First-principles data

NaCl-type MgSe (100) by DD-RSH-CAM, as a correction to r²SCAN → ionisation energy by DD-RSH-CAM 5.95 eV, electron affinity by DD-RSH-CAM 2.85 eV
Cu7Ag in No. 47, helium interstitial by r2SCAN meta-GGA → binding energy of one added He atom -3.25 eV, volume that one added He atom takes up 12.6 Å³, change of the cell's net moment with one He atom added 0.00 μB
C4O8N8Cl4 in No. 14 by r²SCAN+rVV10 → volume 13.8 Å³ per atom [experiment: volume = 14.42 Å³/atom (150 K, diffraction)]
Rb2Mn3S4 in Ibam by r²SCAN+rVV10 → calculated band gap 2.17 eV
Ba3Si2As4 (001) in No. 15 by r2SCAN meta-GGA → ionization potential 3.88 eV
spinel ZnFe2O4 in Fd-3m, (100) surface by the study of adsorption in HSE06 (starting from r²SCAN's structures) → adsorption energy of OH by HSE06 1.07 eV
defect chalcopyrite ZnIn2Te4 by an optimally tuned hybrid (PBE-based) → tuned share of exact exchange at short range 30.0 %, spread of the Wannier function that it's tuned on 3.37 Å²
Ga16Al16As31P in No. 42 by r²SCANh → volume 22.6 Å³ per atom
K-phase YSiO2N in C2/c, (021) surface by r2SCAN meta-GGA (remark: may be polar) → surface energy 1.57 J/m²
Rb2PtTe2 in No. 71 by r²SCAN+rVV10 → energy of formation -0.94 eV per atom
AgCd2AlO4 in I-42m, (101) surface, another cut by r2SCAN meta-GGA (remark: may be polar) → surface energy 1.18 J/m²
HgCd2 (111) in No. 139 by r²SCAN+rVV10 → work function 4.09 eV
CdIn4Sb4S in No. 160 by HSE06 hybrid DFT → calculated least direct gap 0.28 eV, calculated band gap with spin-orbit coupling 0.00 eV
MgZrO3 in R3c, neutral Mg vacancy, Mg-rich by r2SCAN meta-GGA → defect formation energy 9.15 eV
Bi7TiV8O32 in P1 by r2SCAN meta-GGA → density 6.38 g/cm³, energy above competing phases 50 meV/atom, cohesive energy 5.28 eV/atom
Y2CTe in No. 166 by TASK → calculated band gap 0.00 eV
TaVGeC in No. 186 by r2SCAN meta-GGA → bulk modulus 206 GPa
Ba15CdZr4Ti12O48 in No. 8 by HSE06 hybrid DFT → volume 13.3 Å³ per atom
K4Bi2O5 (01-1) in No. 2 by r²SCAN+rVV10 → semilocal electron affinity 0.95 eV, semilocal ionisation energy 3.89 eV
BiIn24Al7N32 in P1 by r²SCANh → net moment 0.00 μB per atom
orthorhombic Cs2MoO4 (013) by r²SCAN+rVV10 → surface energy 0.33 J/m²
La3Ir2 in No. 148 by r2SCAN meta-GGA → energy of formation -0.73 eV per atom
Sc5Ir3 in P63/mcm by r2SCAN meta-GGA → shear modulus 30 GPa, Young's modulus 82 GPa
Sc7CrV8O32 in No. 5 by r2SCAN meta-GGA (remark: the magnetic order is undecided) → net moment 0.06 μB per atom